| formula | space group | system | lab value | functional | atomic volume [Å³ per atom] |
|---|---|---|---|---|---|
| InGeBiS | #156 | - | - | r2SCAN+D3(BJ) | 29 |
| SnPtS2Se2 | #12 | - | - | rVV10 | 24 |
| zincblende AlP | #216 | -1.5% biaxial strain in the (111) plane | - | PET-OMAD-S (machine-learned potential) | 20 |
| ZrHfZn | I4mm | - | - | N12 | 20 |
| chalcopyrite AgInS2 | #122 | -1% uniaxial strain along [100] | unstrained AgInS2 (I-42d): volume 24.16 Å³/atom (diffraction) | SevenNet-0 (machine-learned potential) | 25 |
| Hf4ZrTiSn2 | I4/mmm | - | - | PET-OMat-S (machine-learned potential) | 21 |
| Ru2GeSn | #123 | - | - | r2SCAN | 15 |
| C15 TiCr2 | - | +1.5% biaxial strain in the (001) plane | unstrained TiCr2 (P63/mmc): volume 14.05 Å³/atom (diffraction) | HSE06 | 13 |